Calculated properties

PBEsol predicts that orthorhombic Ca-Pd compound Ca3Pd2 (Immm) (in the unit cell of Ca3Ag2) has an electron-phonon interaction constant lambda of 0.356 and an electronic MFP λ_e (T = 300 K) of 8.481 nm.
MACE-MPA-0 (machine-learned potential) gives trigonal As1 B3 P1 Sb1 (P3m1) (remark: without LO-TO splitting) a highest-frequency Γ mode without LO–TO splitting of 585 1/cm.
LDA predicts that trigonal chromium cadmium aluminum fluoride CrCdAlF6 (P312) (in the unit cell of CrCdInF6) (remark: doubtful: it relaxed to a cell whose proportions differ from the given one's by over 8%) has a net magnetic moment μ of 0.33 μ_B/atom.
r2SCAN predicts that V6Pd2CuAu (Amm2) (-3% uniaxial strain along [001]) (remark: without LO-TO splitting) has a highest-frequency Γ mode without LO–TO splitting of 319 1/cm.
MEAM (force field) predicts that cubic Cu (Fm-3m) has an atomic volume of 11.8 Å3/atom. As measured, it has a volume of 11.49 Å³/atom (180 K, diffraction).
r2SCAN predicts that tetragonal Cd4 S2 Se1 Te1 (I-42m) has a cell length a of 6.118 angstrom, a unit-cell edge length c of 12.19 angstrom, a D_calc of 5.246 g/cm³ and an avg. NN distance r_NN of 2.612 angstrom.
PBEsol gives monoclinic Lu1 O7 Si2 Y1 (C2) an atomic volume of 12.7 Å3/atom.
r2SCAN predicts that tetragonal V-W compound VW2 (I4/mmm) has an atomic volume of 14.9 Å3/atom.
HSE06 predicts that CuAu-ordered CuInS2 (+3% equibiaxial strain in (100)) has a calculated band gap of 1.00 eV. Measurements on unstrained CuInS2 (I-42d) find a band gap of 1.55 eV (bulk).
PBEsol predicts that monoclinic Al2 As2 In1 N1 (Cm) (remark: without LO-TO splitting) has a highest-frequency Γ mode without LO–TO splitting of 629 1/cm.
r2SCAN predicts that cubic Au-Co compound Au7Co (Fm-3m) (remark: not the ground state) has a frequency of the lowest Γ-point optical mode (negative values denote imaginary frequencies) of 37.61 1/cm.
r2SCAN predicts that TiNH (F-43m) (on the lattice of ZrNH) (remark: without LO-TO splitting) has a highest-frequency Γ mode without LO–TO splitting of 847 1/cm.
HSE06 gives Y2Se3 (Fddd) (on the lattice of Y2S3) a calculated band gap of 1.65 eV.
PBEsol gives Zr4AlC2P (P-6m2) a frequency of the lowest Γ-point optical mode (negative values denote imaginary frequencies) of 89.77 1/cm, a ρ_ph(300 K) in the ab plane of 25.08 uOhm cm, a 300 K lattice-scattering resistivity along c of 124.2 uOhm cm, an electron-phonon interaction constant lambda of 0.448 and an electronic MFP λ_e (T = 300 K) of 4.706 nm.
PBEsol predicts that monoclinic Al2 Ga4 N4 P1 Sb1 (Cm) (+1.5% equibiaxial strain in (100)) (remark: without LO-TO splitting) has a highest-frequency Γ mode without LO–TO splitting of 624 1/cm.
r2SCAN gives LaAuTe (P4/nmm) a cell length a of 4.505 angstrom, a unit-cell edge length c of 8.670 angstrom, a D_calc of 8.748 g/cm³ and an avg. NN distance r_NN of 3.212 angstrom.
MACE-MPA-0 (machine-learned potential) gives CsZn4P2As (P4/mmm) (remark: without LO-TO splitting) a highest-frequency Γ mode without LO–TO splitting of 282 1/cm.
HSE06+D3(BJ) predicts that monoclinic magnesium lead iodide MgPb2I6 (C2/m) (uniaxial strain ε = +1.5% along [010]) has a calculated smallest valence-to-conduction band gap at the same k-point of 3.258 eV, an energy relative to the unstrained structure of 0.678 meV per atom and a longitudinal stress in uniaxial tension (+) or compression (−) of 0.381 GPa.
WC predicts that cubic Nb-Sn compound NbSn (P213) has a density of states N(E) averaged over approximately E_F ± 0.2 eV of 0.504 states/eV per atom.
PBEsol gives hexagonal potassium strontium antimonide KSrSb (P63/mmc) an enthalpy of formation of -0.79 eV per atom.
HSE06 gives rhombohedral Cu-Zn compound CuZn5 (R32) a density of states N(E) averaged over approximately E_F ± 0.2 eV of 0.151 states/eV per atom.
HSE12+SOC gives eta-AuSn4 (Ccce) a calculated band gap of 0.00 eV.
PBEsol predicts that tetragonal barium tungsten oxide BaWO4 (I41/amd) (remark: without LO-TO splitting) has a highest-frequency Γ mode without LO–TO splitting of 940 1/cm. In experiments on BaWO4 (scheelite, tetragonal, I41/a), the highest zone-centre phonon is 924 cm⁻¹ (powder, Raman).
LDA predicts that VNi (Cmmm) has a frequency of the lowest Γ-point optical mode (negative values denote imaginary frequencies) of -86.62 1/cm.